DFT results

1. ordered Mg<sub>0.25</sub>Cd<sub>0.25</sub>Zn<sub>0.5</sub>O (I4/mmm, No. 139): PBE+D3 hole mass (harmonic mean over directions) 0.700 m_e, energy relative to the P4/mmm order -0.643 meV/atom
2. ordered HfSn<sub>0.5</sub>Ge<sub>0.5</sub>O<sub>4</sub> (Cmm2, No. 35): rSCAN hole mass (harmonic mean over directions) 1.807 m_e
3. LuCsSeTe (Pmm2, No. 25): DFT-PBE (remark: doubtful) hole mass (harmonic mean over directions) 0.941 m_e
4. TaBiPb<sub>2</sub>O<sub>6</sub> (Amm2, No. 38): DFT (LDA) hole mass (harmonic mean over directions) 0.584 m_e
5. ordered Mg<sub>2</sub>Hf<sub>0.5</sub>Ti<sub>0.5</sub>O<sub>4</sub> (P222<sub>1</sub>, No. 17): DFT-PBEsol (remark: doubtful) hole mass (harmonic mean over directions) 1.358 m_e
6. YSc4N5 (I4/m): DFT-r2SCAN hole mass (harmonic mean over directions) 0.361 m_e, shear modulus (Hill average) 154.3 GPa, Young's modulus (Hill average) 368.1 GPa, elastic constant C11 400.8 GPa, elastic constant C12 98.36 GPa
7. sinoite (disilicon dinitride oxide), +3% biaxial strain in the (100) plane, other dimensions held: PBE+D3 hole mass (harmonic mean over directions) 2.211 m_e
8. ordered Hf<sub>0.5</sub>Zr<sub>0.5</sub>O<sub>2</sub> (R-3m, No. 166): DFT-r2SCAN hole mass (harmonic mean over directions) 0.711 m_e
9. MnCaLi<sub>3</sub>P<sub>3</sub> (R-3, No. 148): DFT-r2SCAN hole mass (harmonic mean over directions) 1.086 m_e, largest spin moment on one atom 2.564 μB
10. SnSi2Ge3 (Imm2): DFT-PBEsol (remark: doubtful: the gap is so narrow that the bands may be inverted) hole mass (harmonic mean over directions) 0.083 m_e
11. InSc<sub>2</sub>Y<sub>3</sub>N<sub>6</sub> (P3m1, No. 156): DFT-PBE hole mass (harmonic mean over directions) 0.429 m_e
12. HfSi2N4 (R3m): DFT-PBEsol (remark: doubtful) hole mass (harmonic mean over directions) 1.136 m_e
13. orthorhombic tin selenide (Pnma, No. 62): DFT (LDA) (remark: doubtful: the k-points may have missed a band edge, or a crossing of bands) hole mass (harmonic mean over directions) 0.196 m_e [experimental value: hole mass 0.2 m_e (orthorhombic Pnma (layered, black-phosphorus-like), Shubnikov-de Haas oscillations)]
14. ordered Zr<sub>0.5</sub>Ti<sub>0.5</sub>O<sub>2</sub> (P-4m2, No. 115), at 8 GPa: mBJ (remark: doubtful) hole mass (harmonic mean over directions) 1.415 m_e
15. ZrSSe, sheet, -0.8% biaxial strain in its plane: WC+SOC hole mass (harmonic mean over directions) 0.175 m_e
16. GaInO<sub>3</sub> (R-3, No. 148), -2.4% biaxial strain in the (0001) plane: GLLB-SC hole mass (harmonic mean over directions) 1.627 m_e
17. hexagonal diamond silicon (P6<sub>3</sub>/mmc, No. 194), -0.5% biaxial strain in the (10-10) plane: DFT-PBE hole mass (harmonic mean over directions) 0.263 m_e, energy relative to the unstrained cell 0.668 meV/atom, mean in-plane stress, positive in tension -1.055 GPa [experimental value: unstrained Si (Fd-3m): hole mass 0.49 m_e (300 K)]
18. Zn5Se2Te3 (R3m), -2% biaxial strain in the (10-10) plane: DFT-PBE hole mass (harmonic mean over directions) 0.203 m_e, energy relative to the unstrained cell 6.649 meV/atom, mean in-plane stress, positive in tension -1.887 GPa
19. AlB<sub>2</sub>N<sub>3</sub> (Cmc2<sub>1</sub>, No. 36), +1.6% biaxial strain in the (010) plane: DFT-PBE hole mass (harmonic mean over directions) 1.050 m_e, energy relative to the unstrained cell 6.033 meV/atom, mean in-plane stress, positive in tension 8.279 GPa
20. AlIn3O6 (R-3): DFT-r2SCAN (remark: doubtful) hole mass (harmonic mean over directions) 1.423 m_e
21. Ga2B3N3P2 (Cm), at 5 GPa: rVV10 hole mass (harmonic mean over directions) 0.381 m_e
22. ordered YSc<sub>0.5</sub>Ga<sub>0.5</sub>N<sub>2</sub> (R3m, No. 160): DFT-PBEsol hole mass (harmonic mean over directions) 0.589 m_e
23. MnZnAl4Te8 (C2): DFT-PBEsol hole mass (harmonic mean over directions) 0.309 m_e, largest spin moment on one atom 4.091 μB
24. ZrSiC<sub>2</sub> (P6<sub>3</sub>mc, No. 186): DFT-PBEsol hole mass (harmonic mean over directions) 0.703 m_e